Task: estimate the hybrid DFT (HSE06) result for dehydroxylated pyrophyllite (Al2Si4O11) in P-1.
Answer: calculated smallest valence-to-conduction band separation at the same k-point 6.12 eV

Task: estimate the DFT (r2SCAN) result for the (131) surface of LaNi2Si in Cmcm (remark: on (131), with the saddle 0.66 eV below the gas).
Answer: E_a(H2O(g) dissociative adsorption, r2SCAN) 0.00 eV

Task: estimate the r2SCAN+rVV10 result for Rh3Cr2 in Cmcm, orthorhombic.
Answer: calculated energy band gap 0.00 eV

In the lab, InLiSe2 (Pna21) shows a band gap of 2.83 eV (300 K, UV-vis-NIR transmission). In the lab, InLiSe2 (orthorhombic, Pna21) shows a band gap of 2.86 eV (direct).
Task: estimate the hybrid DFT (HSE06) result for chalcopyrite InLiSe2.
Answer: calculated smallest valence-to-conduction band separation at the same k-point 2.60 eV and calculated E_g (with SOC) 2.48 eV

Task: estimate the DFT (r2SCAN) result for AgCuZnSiTe4 in I-4.
Answer: ρ 5.71 g/cm³, energy above the convex hull of competing phases 1 meV per atom and atomization energy per atom 2.98 eV/atom

Task: estimate the DFT (r2SCAN) result for a Bi15YO24(12-1) slab in P1, triclinic.
Answer: specific surface energy 0.27 J/m²

Task: estimate the r2SCAN+rVV10 result for ScCuSrTe3 in Cmcm, orthorhombic.
Answer: net spin moment 0.00 μ_B/atom

Task: estimate the DFT (r2SCAN) result for Ti3ZnB4 in P-6m2.
Answer: ρ 4.91 g/cm³, energy above the convex hull of competing phases 66 meV per atom, atomization energy per atom 5.88 eV/atom and electronic density of states at the Fermi level N(E_F) 0.29 per eV per atom

Task: estimate the DFT (r2SCAN) result for AlTaHf2C2 in P6_3/mmc, hexagonal.
Answer: volume 14.5 Å³/atom

Q: What does r2SCAN+rVV10 give for a Sr2GeSe4(010) slab in P2_1/m, monoclinic?
A: The specific surface energy is 0.41 J/m².

Q: What does DFT (r2SCAN) give for NbSi in Pnma, orthorhombic?
A: The ρ is 6.54 g/cm³, the energy above the convex hull of competing phases is 60 meV per atom, the atomization energy per atom is 6.14 eV/atom and the electronic density of states at the Fermi level N(E_F) is 0.54 per eV per atom.

Task: estimate the r2SCAN+U+rVV10 result for a CuBa2F6(311) slab in Cmce, orthorhombic.
Answer: specific surface energy 0.61 J/m²

Q: What does HISS give for Be2Ge2AsP3 in C2, monoclinic?
A: The calculated E_g (HISS) is 1.78 eV and the calculated HISS minimum direct gap minus fundamental gap is 0.34 eV.

Task: estimate the DFT (r2SCAN) result for Ti2NCl2 MXene.
Answer: ρ 3.81 g/cm³, atomization energy per atom 5.24 eV/atom and electronic density of states at the Fermi level N(E_F) 0.32 per eV per atom

Q: What does DFT (r2SCAN) give for an Al2Li3(01-15) slab in R-3m, rhombohedral?
A: The specific surface energy is 0.86 J/m².

Q: What does DFT (r2SCAN) give for InPtMg in F-43m, cubic?
A: The volume is 21.0 Å³/atom.

Q: What does DFT (r2SCAN) give for Ca2LuNbO6 in P21/c?
A: The net spin moment is 0.00 μ_B/atom.

Q: What does DFT (r2SCAN) give for a copper interstitial in ordered Mg0.5Cd0.5O in R-3m, rhombohedral (remark: may include the filling of a band)?
A: The interstitial copper binding energy is -4.72 eV.

Q: What does r2SCAN (on a learned potential's structures, which DFT didn't relax again where its forces were small, with any size correction from that potential's own relaxations) give for GdLiP4O12 in C2/c, monoclinic?
A: The activation barrier for interstitial hydrogen migration in three dimensions is 0.588 eV.

Q: What does B3LYP give for Zr8BiPb7O24 in P1, triclinic (remark: the magnetic order is undecided)?
A: The highest magnetic moment on any atom is 0.13 μ_B and the spontaneous magnetization is 0.02 T.

Task: estimate the hybrid DFT (HSE06) result for CrGaTeO6 in P4_2nm, tetragonal.
Answer: calculated smallest valence-to-conduction band separation at the same k-point 3.49 eV

In experiments on WSnO4 (β (cubic), P213), the band gap is 2.7 eV (direct, approximate).
Q: What does hybrid DFT (HSE06) give for alpha-WSnO4?
A: The calculated smallest valence-to-conduction band separation at the same k-point is 2.41 eV, the ρ is 7.31 g/cm³ and the energy above the convex hull of competing phases is 11 meV per atom.

Task: estimate the r2SCAN+rVV10 result for Sn16Sb(BF4)7F28 in Cm.
Answer: E_form -2.68 eV/atom

Task: estimate the hybrid DFT (HSE06) result for HfGeO4 in I4_1/a, tetragonal.
Answer: calculated smallest valence-to-conduction band separation at the same k-point 6.31 eV and calculated E_g (with SOC) 6.16 eV